* PbBi<sub>6</sub>Te<sub>10</sub> [R-3m, rhombohedral]: PBE+D3(BJ) lattice constant a 4.405 Å, unit-cell parameter c 102.2 Å, ρ<sub>calc</sub> 7.942 g/cm³, average nearest-neighbour interatomic distance 3.115 Å [experiment: a = 4.406, c = 102.54 Å (trigonal)]
* In<sub>2</sub>SSe<sub>2</sub> [P-3m1, trigonal]: LDA formation enthalpy -0.53 eV per atom
* ScAg<sub>2</sub> [I4/mmm, tetragonal]: SevenNet-0 (machine-learned potential) volume per atom 19.2 A^3/atom
* YSc<sub>2</sub>InN<sub>4</sub> [R-3m, rhombohedral], -1.2% uniaxial strain along [0001]: optB88-vdW m<sub>e</sub>* 0.40 m_e
* ZnSiN<sub>2</sub> [R3m, rhombohedral]: WC theoretical E<sub>g</sub>^dir 0.710 eV
* HfPtSe<sub>4</sub> [P2/m, monoclinic]: rev-vdW-DF2 formation enthalpy -0.78 eV per atom
* Sc [Im-3m]: PBEsol DOS within ~0.4 eV of E<sub>F</sub> 2.221 states/eV per atom, structural energy difference ΔE relative to the hcp phase 112.4 meV per atom
* MgCdZnO<sub>3</sub> [Imm2, orthorhombic]: MACE-MPA-0 (machine-learned potential) (remark: without LO-TO splitting) top zone-centre optical mode 534 1/cm
* ordered W<sub>0.5</sub>Mo<sub>0.5</sub>S<sub>1.5</sub>Se<sub>0.5</sub> [P3m1, trigonal], +1% biaxial strain in the (0001) plane: GFN1-xTB (tight binding) energy relative to the unstrained structure 2.199 meV per atom, average in-plane stress (tensile positive) 1.956 GPa
* ScBN<sub>2</sub> [P4/mmm, tetragonal], at 6 GPa: SevenNet-0 (machine-learned potential) arithmetic mean of the Voigt and Reuss shear moduli 70.89 GPa, E<sub>Hill</sub> 190.2 GPa, c<sub>11</sub> 315.5 GPa, c<sub>12</sub> 107.2 GPa, c<sub>13</sub> 162.3 GPa, c<sub>33</sub> 310.3 GPa
* Pb<sub>4</sub>PtO<sub>6</sub> [R-3c, rhombohedral]: r2SCAN (remark: doubtful: it includes the strain energy of another functional's geometry) formation enthalpy -1.05 eV per atom
* B1 NaBr: PBEsol theoretical energy band gap 4.06 eV [experiment: band gap = 7.5 eV (NaCl structure, approximate value)]
* ordered Cd<sub>0.5</sub>Hg<sub>0.5</sub>S [R3m, rhombohedral], +1% uniaxial strain along [11-20], other dimensions held: PBE energy relative to the unstrained structure 0.657 meV per atom, uniaxial normal stress (compression negative) 0.792 GPa
* LaNi2P2 [I4/mmm]: PBE DOS within ~0.2 eV of E<sub>F</sub> 0.388 states/eV per atom
* ordered In<sub>0.5</sub>Ga<sub>0.5</sub>P<sub>0.5</sub>As<sub>0.5</sub> [R3m, rhombohedral], +0.75% biaxial strain in the (0001) plane: PBE volume per atom 25.4 A^3/atom
* PbSi5C6 [P3m1]: PBEsol bulk modulus B<sub>0</sub> 192 GPa
* HfZrCoP [Pm]: MACE-MPA-0 (machine-learned potential) formation enthalpy -0.94 eV per atom
* Li<sub>2</sub>H<sub>2</sub>OS [Pm, monoclinic]: PBE+D3(BJ) (remark: doubtful) harmonic mean of the directional hole effective masses 0.742 m_e
* CoNi<sub>2</sub>Cu [P2/m, monoclinic]: PBEsol lattice constant a 4.298 Å, cell parameter along the b axis 2.442 Å, unit-cell parameter c 4.319 Å, ρ<sub>calc</sub> 9.385 g/cm³, average nearest-neighbour interatomic distance 2.442 Å, conventional unit-cell parameter β 110.6 °
* TaNO [C2/m]: PBE theoretical E<sub>g</sub>^dir 2.446 eV [experiment: smallest direct gap = 2.59 eV (powder, optical)]
* Mg3ZnO4 [Pm-3m], -1.2% uniaxial strain along [111]: PBEsol lattice constant a 4.218 Å, ρ<sub>calc</sub> 4.477 g/cm³, average nearest-neighbour interatomic distance 2.109 Å, shortest O–neighbor distance in the first coordination shell 2.109 Å, distance from oxygen to the furthest atom in its first coordination sphere 2.109 Å, average Poisson strain 0.243 %
* wurtzite AlAs, +1% biaxial strain in the (0001) plane: PBE softest optical mode frequency at q = 0 (negative if unstable) 71.15 1/cm, direction-averaged optical dielectric constant 9.580, long-wavelength refractive index n<sub>∞</sub> averaged over polarisation directions 3.095 [experiment: unstrained AlAs (F-43m): electronic permittivity = 8.5, refractive index = 3.2 (300 K)]
* sphalerite-type CdTe, +1.2% uniaxial strain along [110]: GLLB-SC m<sub>e</sub>* 0.08 m_e [experiment: unstrained CdTe (F-43m): electron mass = 0.11 m_e (298 K)]
* SrCu2O3 [Cmmm], at 1.5 GPa: r2SCAN distance from strontium to the furthest atom in its first coordination sphere 2.616 Å, volumetric strain -1.621 %
* rutile VO<sub>2</sub>, started as rutile: PBE volume per atom 10.0 A^3/atom [experiment: volume = 9.77 Å³/atom (diffraction)]
* Bi-I, -0.5% biaxial strain in the (0001) plane: r2SCAN theoretical energy band gap 0.00 eV [experiment: unstrained Bi (R-3m): smallest direct gap = 0.01 eV (semimetal, gap at L point, approximate)]
* Fe<sub>6</sub>PtCo [P4/mmm, tetragonal], +3% biaxial strain in the (110) plane, other dimensions held: MS2 DOS within ~0.2 eV of E<sub>F</sub> 0.464 states/eV per atom, spin polarisation of the electronic states near the Fermi level -36.81 %, highest spin moment of any atom 2.899 μB
* Nb<sub>2</sub>CN [P3m1, trigonal]: PBEsol volume per atom 13.3 A^3/atom
* ordered Sn<sub>0.5</sub>Si<sub>0.25</sub>Ge<sub>0.25</sub>O<sub>2</sub> [Pmmm, orthorhombic], +1% biaxial strain in the (001) plane: PBEsol distance from silicon to the furthest atom in its first coordination sphere 1.930 Å, strain component in the direction normal to (001) -0.367 %
* ordered Ba<sub>0.5</sub>Sr<sub>0.5</sub>RuO<sub>3</sub> [Imm2, orthorhombic]: r2SCAN net spin moment 0.40 μB/atom
* Mg<sub>2</sub>SrSn<sub>2</sub>S<sub>5</sub> [I4/mmm, tetragonal]: SevenNet-0 (machine-learned potential) volume per atom 23.4 A^3/atom
* beta-GaAlO<sub>3</sub>: r2SCAN theoretical energy band gap 4.12 eV [experiment: GaAlO3 (alloy, R-3c): band gap = 6.45 eV (film, XPS energy-loss onset)]